Computed values

Calculations on LiNbO3-type ScFeO$_3$ (space group R3c) with GGA-PBEsol yield a volume of 11 Å³/atom.
Calculations on Bi$_3$Sb$_2$Te$_2$ (space group C2/m) with r²SCAN+rVV10 yield an energy of formation of 0.0 eV/atom.
Calculations on Sr$_{12}$Tl$_{10}$O$_{17}$ (space group C2/m) with HSE06 yield a net moment of 0.0 μB/atom.
With r²SCAN, we obtain for the Sn$_2$CoFe(0 1 0) surface (space group P2/m) an adsorption energy of H by r2SCAN of -0.72 eV, an adsorption energy of O by r2SCAN of -0.35 eV and an adsorption energy of H less that of O by r2SCAN of -0.37 eV.
With RPBE, we obtain for the PbInPdRhBa(1 1 2) surface (space group P4/nmm) an adsorption energy of O by RPBE of -0.05 eV, an adsorption energy of CO by RPBE of -2.17 eV and an adsorption energy of O less that of CO by RPBE of 2.12 eV.
With r²SCAN+rVV10, we obtain for half-Heusler lithium zinc phosphide a bulk modulus of 72 GPa.
With r²SCAN, we obtain for the ZnTa$_5$(0 1 0) surface (space group Cmmm) a work function of 4.0 eV.
With r²SCAN+rVV10, we obtain for HfMgKF$_7$ (space group Cmcm) a net moment of 0.0 μB/atom.
Calculations on B2 WTa with r²SCAN yield a shear modulus of 71 GPa and a Young's modulus of 196 GPa.
With r²SCAN+rVV10, we obtain for sodium sulfate (Na$_2$SO$_4$) (space group P6$_2$22) a volume of 13 Å³/atom. As measured, Na2SO4 (Cmcm) has a volume of 12.57 Å³/atom (diffraction).
With the study of a defect (r²SCAN, against HSE06's band edges), we obtain for Ni on Cu's site in NaCuHgHfO4 (space group Pbcm) a defect's formation energy in mid-gap, under the growth that favours it of 1.32 eV.
Calculations on Nb$_3$Ru$_2$O$_{10}$ (space group P4$_2$/mnm) with r²SCAN yield a shear modulus of 100 GPa and a Young's modulus of 265 GPa.
With optB86b-vdW, we obtain for Y$_3$O$_4$HSe (space group R-3m) a volume of 15 Å³/atom.
With r²SCAN+rVV10, we obtain for the CdLaAsTe(0001) surface (space group P-3m1) an ionization energy of 6.3 eV.
With r²SCAN, we obtain for MnLuP (space group Pnma) a largest atomic moment of 3.30 μB, a magnetisation of 0.70 T, a size of the spin polarisation at Fermi level of 91 % and a lead of parallel spins over the best other order of 31 meV per magnetic atom.
With r²SCAN+rVV10, we obtain for Sc$_3$Li$_2$RbO$_6$ (space group P6$_3$/mmc) an energy of formation of -3.2 eV/atom.
Calculations on AlScNiO$_4$ (space group P4$_1$22) with r²SCAN+U yield a largest atomic moment of 1.69 μB, a magnetisation of 0.00 T and a lead of parallel spins over the best other order of -2 meV per magnetic atom.
With RPBE, we obtain for AlGaRh$_2$ (space group P4/mmm) (slab: large) an adsorption energy of H by RPBE of -0.33 eV, an adsorption energy of S by RPBE of -1.24 eV and an adsorption energy of H less that of S by RPBE of 0.90 eV.
Calculations on AgZnSiO$_5$B (space group I-4) with r²SCAN yield an energy of formation of -2.0 eV/atom.
With HSE06, we obtain for Ti$_6$YLa$_5$Sb$_6$O$_{36}$ (space group C2) a computed band gap of 4.7 eV.
Calculations on LaPrNi8Ru2 (space group Pmmm) with r²SCAN yield an energy of formation of -0.2 eV/atom.
Calculations on the InAu$_2$La$_2$(2 0 1) surface (space group P4/mbm) with r²SCAN+rVV10 yield a surface energy of 1.0 J/m2.
With r²SCAN, we obtain for CsCl-type iron rhodium a net moment of 2.2 μB/atom. When it is measured, the saturation moment per atom is 1.85 μB (CsCl-type, polycrystal, 52.0 at.% Rh; high-temperature ferromagnetic phase, extrapolated to 0 K, magnetization).
Calculations on SnGe25Si14 (space group P-4) with r²SCAN yield a shear modulus of 59 GPa and a Young's modulus of 142 GPa.
Calculations on CsC$_9$ (space group C2/m) with r²SCAN yield a volume of 14 Å³/atom.
With r²SCAN, we obtain for the ZnRuNi$_6$(1 0 0) surface (space group Fm-3m) a surface energy of 2.4 J/m2.
Calculations on the PbScIn$_5$HfB$_8$O$_{24}$(0001) surface (space group R3) with r²SCAN (remark: may be polar) yield a surface energy of 1.0 J/m2.
Calculations on MgBi$_2$Se$_4$ (space group Imma) with r²SCAN yield a net moment of 0.0 μB/atom.
Calculations on Ti$_3$AlNdPb$_3$O$_{12}$ (space group Cm) with r²SCAN yield an energy of formation of -2.8 eV/atom.
Calculations on Al$_3$AsP$_2$ (space group Cmc2$_1$) with DD-r²SCANH with spin-orbit coupling yield a computed band gap of 2.8 eV.
With HSE06, we obtain for EuCsF$_4$ (space group Pnma) a computed least direct gap of 4.69 eV.
With r²SCAN, we obtain for Ag3Po2 (space group P-421m) a density of 8.98 g/cm³, an energy above competing phases of 45 meV/atom, a cohesive energy of 2.56 eV/atom and a states at Fermi level of 0.57 per eV per atom.